tetragonal LuAg₂ [I4/mmm, tetragonal] was studied in DFT (PBEsol) (remark: without LO-TO splitting), where its highest-frequency Γ mode without LO–TO splitting equals 142 cm⁻¹.

tetragonal Sr₄AsBiO [I4mm, tetragonal] (in the Sr₄SbBiO lattice) was studied in r2SCAN+D3(BJ)-ATM (remark: without LO-TO splitting), where its highest-frequency Γ mode without LO–TO splitting equals 296 cm⁻¹.

monoclinic GeSH₂ [Cm, monoclinic] was studied in rVV10 (remark: without LO-TO splitting), where its highest-frequency Γ mode without LO–TO splitting equals 4251 cm⁻¹.

Within PET-OMat-S (machine-learned potential), tetragonal Nb₇Ir [I4/mmm, tetragonal] (in the V₇Ir lattice) (remark: without LO-TO splitting) is found to have a highest-frequency Γ mode without LO–TO splitting of 365 cm⁻¹.

Within rVV10, rhombohedral Al₂ZrN₂ [R3̄m, rhombohedral] (remark: without LO-TO splitting) is found to have a highest-frequency Γ mode without LO–TO splitting of 515 cm⁻¹.

cubic MnPd₇ [Fm3̄m, cubic] was studied in DFT (PBEsol) (remark: not the ground state; without LO-TO splitting), where its highest-frequency Γ mode without LO–TO splitting equals 242 cm⁻¹.

Within SevenNet-0 (machine-learned potential), Ga5Al2As4Sb3 [R3m] (-1.5% biaxial strain in the (10-10) plane) (remark: without LO-TO splitting) is found to have a highest-frequency Γ mode without LO–TO splitting of 333 cm⁻¹.

Within MACE-MPA-0 (machine-learned potential), tetragonal CaCu₂SiSe₄ [I4̄2m, tetragonal] (remark: without LO-TO splitting) is found to have a highest-frequency Γ mode without LO–TO splitting of 382 cm⁻¹.

Ta2Nb3Mn [R-3m] was studied in DFT (PBEsol) (remark: without LO-TO splitting), where its highest-frequency Γ mode without LO–TO splitting equals 365 cm⁻¹.

Within DFT (r2SCAN), triclinic Sc₂TeSe₃ [P1, triclinic] (under biaxial strain of -4.5% in the (010) plane, other dimensions fixed) (remark: without LO-TO splitting) is found to have a highest-frequency Γ mode without LO–TO splitting of 310 cm⁻¹.

tetragonal Co₂PtNiAl₂ [P4mm, tetragonal] was studied in BEEF-vdW (remark: without LO-TO splitting), where its highest-frequency Γ mode without LO–TO splitting equals 361 cm⁻¹.

orthorhombic SrLaPd₆Au₄ [Immm, orthorhombic] was studied in DFT (r2SCAN) (remark: without LO-TO splitting), where its highest-frequency Γ mode without LO–TO splitting equals 228 cm⁻¹.

Within SevenNet-l3i5 (machine-learned potential), rhombohedral ScSbNi₂O₆ [R3, rhombohedral] (-1.5% isotropic strain within the (112̄0) plane) (remark: not the ground state; without LO-TO splitting) is found to have a highest-frequency Γ mode without LO–TO splitting of 678 cm⁻¹. Experimentally, unstrained ScSbNi2O6 (R3) has a highest zone-centre phonon of 723 cm⁻¹ (polycrystal, unpolarised Raman).

Within PET-OMat-S (machine-learned potential), hexagonal NaCdP [P6₃/mmc, hexagonal] (remark: without LO-TO splitting) is found to have a highest-frequency Γ mode without LO–TO splitting of 273 cm⁻¹.

Within DFT (PBEsol), zircon-type LuAsO₄ (at a pressure of 6 GPa) (remark: without LO-TO splitting) is found to have a highest-frequency Γ mode without LO–TO splitting of 902 cm⁻¹. Measurements on LuAsO4 (I41/amd) at ambient pressure find a highest zone-centre phonon of 905 cm⁻¹ (polarised Raman).

Within DFT (PBEsol), cubic V₂MoCr [Fm3̄m, cubic] (remark: without LO-TO splitting) is found to have a highest-frequency Γ mode without LO–TO splitting of 309 cm⁻¹.

rhombohedral KLaCs₂I₆ [R3, rhombohedral] was studied in DFT (PBEsol) (remark: without LO-TO splitting), where its highest-frequency Γ mode without LO–TO splitting equals 135 cm⁻¹.

PbLaNaSeTe2 [Cmcm] was studied in DFT (r2SCAN) (remark: without LO-TO splitting), where its highest-frequency Γ mode without LO–TO splitting equals 239 cm⁻¹.

Within hybrid DFT (HSE06), A15 Nb₃Rh (+1% uniaxial deformation along [110]) (remark: without LO-TO splitting) is found to have a highest-frequency Γ mode without LO–TO splitting of 326 cm⁻¹.

Within HSE06+D3(BJ), triclinic HgHBr [P1, triclinic] (remark: without LO-TO splitting) is found to have a highest-frequency Γ mode without LO–TO splitting of 4334 cm⁻¹.

Within DFT (PBEsol), Pb3CdS2Se2 [R3m] (remark: without LO-TO splitting) is found to have a highest-frequency Γ mode without LO–TO splitting of 228 cm⁻¹.

NiAs-type IrSn was studied in DFT (PBEsol) (remark: without LO-TO splitting), where its highest-frequency Γ mode without LO–TO splitting equals 176 cm⁻¹.

monoclinic Bi₂Sb₂SSeTe₄ [Cm, monoclinic] (-1% uniaxial deformation along [001]) was studied in rVV10 (remark: without LO-TO splitting), where its highest-frequency Γ mode without LO–TO splitting equals 197 cm⁻¹.

Within DFT (r2SCAN), tetragonal Mg₂GeTe₄ [I4̄2m, tetragonal] (remark: without LO-TO splitting) is found to have a highest-frequency Γ mode without LO–TO splitting of 248 cm⁻¹.

rhombohedral Te₂As₂S [R3̄m, rhombohedral] was studied in BEEF-vdW (remark: without LO-TO splitting), where its highest-frequency Γ mode without LO–TO splitting equals 220 cm⁻¹.

monoclinic MgNb₂O₆ [P2₁/c, monoclinic] was studied in DFT (r2SCAN) (remark: without LO-TO splitting), where its highest-frequency Γ mode without LO–TO splitting equals 865 cm⁻¹. As measured, MgNb2O6 (Pbcn) has a highest zone-centre phonon of 906.8 cm⁻¹ (powder, doped, Raman).

Within DFT (PBEsol), monoclinic Ag₂Al₂S₃Se [C2, monoclinic] (remark: without LO-TO splitting) is found to have a highest-frequency Γ mode without LO–TO splitting of 431 cm⁻¹.

quaternary Heusler CrFeCoGa was studied in PET-OMat-S (machine-learned potential) (remark: without LO-TO splitting), where its highest-frequency Γ mode without LO–TO splitting equals 255 cm⁻¹.

Within DFT (r2SCAN), Ba2Mg2Sb2O [P63/mmc] (remark: without LO-TO splitting) is found to have a highest-frequency Γ mode without LO–TO splitting of 636 cm⁻¹.

monoclinic Sn₂TiSe₄Te₂ [C2/m, monoclinic] (at a pressure of 1.5 GPa) was studied in rVV10 (remark: without LO-TO splitting), where its highest-frequency Γ mode without LO–TO splitting equals 236 cm⁻¹.

CaTa2O6 [P4/mmm] (on the lattice of SrTa2O6) was studied in DFT (PBEsol) (remark: without LO-TO splitting), where its highest-frequency Γ mode without LO–TO splitting equals 879 cm⁻¹.

Within AM05, hexagonal CaSc₃ [P6̄m2, hexagonal] (remark: without LO-TO splitting) is found to have a highest-frequency Γ mode without LO–TO splitting of 234 cm⁻¹.